## manganese palladium nickel germanide MnPdNiGe [F-43m, No. 216]
GGA-PBEsol results
D(E) averaged from about 0.2 eV below to about 0.2 eV above EF: 0.582 states/eV per atom
⟨vF⟩: 4.726 10⁵ m/s
spin polarisation of the electronic states near the Fermi level: -19.71 %
maximum site-projected spin moment: 3.472 μ_B

## bismuth telluride BiTe₂ [C2/m, No. 12]
r2SCAN+D3(BJ) results
mean atomic volume: 35.1 Å3/atom

## 1T-tin diselenide
LDA (VWN) results
calculated energy band gap: 0.19 eV
experiment: band gap = 1.0 eV (1T layered hexagonal (trigonal), optical absorption)

## w-BN [P63mc], +3% uniaxial strain along [0001], other dimensions held
non-SCC DFTB (tight binding) results
conduction-band effective mass: 0.55 m_0